Calculated properties

DFT-r2SCAN gives LiYF4 (space group I41/a) a volume of 12 A^3/atom. Experiment gives it a volume of 11.93 Å³/atom (diffraction). r²SCAN+rVV10 gives Pb(SeH)I (space group P63mc) a volume of 31 A^3/atom. DFT-r2SCAN predicts that IrPtGe2 (space group Pmn21) has a volume of 16 A^3/atom. DFT-r2SCAN gives Li2Ni12P7 (space group P-6) a volume of 12 A^3/atom. In experiments on it, the volume is 12.07 Å³/atom (diffraction). DFT-r2SCAN gives Rb2CuFe(CN)6 (space group I4/mmm) a volume of 17 A^3/atom. As measured, Rb2CuFe(CN)6 (Fm-3m) has a volume of 15.53 Å³/atom (diffraction). r²SCAN+rVV10 gives BaSbCl (space group P21/m) a volume of 32 A^3/atom. r²SCAN+U gives Sr4Ti3VO12 (space group I4/mmm) a volume of 12 A^3/atom. DFT-r2SCAN predicts that SrNi2B2 (space group Cmcm) has a volume of 15 A^3/atom. r²SCAN+U predicts that Tm3U2O10 (space group C2/m) has a volume of 12 A^3/atom. r²SCAN+rVV10 predicts that SeO2 (space group P212121) has a volume of 14 A^3/atom. Experimentally, SeO2 (P42/mbc) has a volume of 14.58 Å³/atom (139 K, diffraction). r²SCAN+U predicts that tavorite-type Fe(SO4)F (space group P-1) has a volume of 12 A^3/atom. r²SCAN+U predicts that Co3NbO8 (space group P1) has a volume of 10 A^3/atom. DFT-r2SCAN gives Ca2Ni3RhGe4 (space group P-4m2) a volume of 16 A^3/atom. DFT-r2SCAN gives Nb6Mo5Cr (space group Immm) a volume of 17 A^3/atom. DFT-r2SCAN predicts that Cu3Sn4 (space group C2/m) has a volume of 20 A^3/atom. r²SCAN+rVV10 gives SrSn3Se4 (space group Cmmm) a volume of 28 A^3/atom. DFT-r2SCAN predicts that YMgNi2Ge2 (space group P-3m1) has a volume of 16 A^3/atom. r²SCAN+rVV10 gives K3TlCe2Se6 (space group C2/m) a volume of 31 A^3/atom. r²SCAN+rVV10 gives CuInCr4Te8 (space group F-43m) a volume of 27 A^3/atom. DFT-r2SCAN predicts that GeO2 (space group Pbcn) has a volume of 9 A^3/atom. In the lab, GeO2 (P42/mnm) shows a volume of 9.26 Å³/atom (diffraction). DFT-r2SCAN predicts that Cs2NaFe(CN)6 (space group P21/c) has a volume of 20 A^3/atom. As measured, Cs2NaFe(CN)6 (P21/c) has a volume of 19.83 Å³/atom (diffraction). DFT-r2SCAN gives TlAg4F7 (space group P-1) a volume of 15 A^3/atom. DFT-r2SCAN predicts that K3P6N11 (space group P4132) has a volume of 14 A^3/atom. DFT-r2SCAN gives La3Sc (space group C2/m) a volume of 34 A^3/atom. r²SCAN+rVV10 predicts that C4H10Cl3N2O2U (space group P-1) has a volume of 13 A^3/atom. r²SCAN+rVV10 predicts that NH4AlI4 (space group I41/a) has a volume of 26 A^3/atom. DFT-r2SCAN gives Hf4Mn (space group I4/m) a volume of 20 A^3/atom. r²SCAN+rVV10 predicts that Sr8Sb5Br (space group I-4) has a volume of 35 A^3/atom. r²SCAN+rVV10 gives beta-Hg2MoO4 a volume of 17 A^3/atom. DFT-r2SCAN predicts that Li3HF2 (space group P3m1) has a volume of 10 A^3/atom. r²SCAN+U predicts that CsKPuCl6 (space group Cc) has a volume of 32 A^3/atom. DFT-r2SCAN gives Ti2MoNi (space group P4/mmm) a volume of 15 A^3/atom.